LiGaSe2 (I-42d) by hybrid DFT (HSE06) => calculated band gap 3.19 eV; vs lab value: band gap 3.4 eV (powder, optical band gap)
BaCu2GeS4 (I222) by DFT (PBEsol) => volume 21.9 Å³/atom; vs lab value: BaCu2GeS4 (P31): volume 21.65 Å³/atom (diffraction)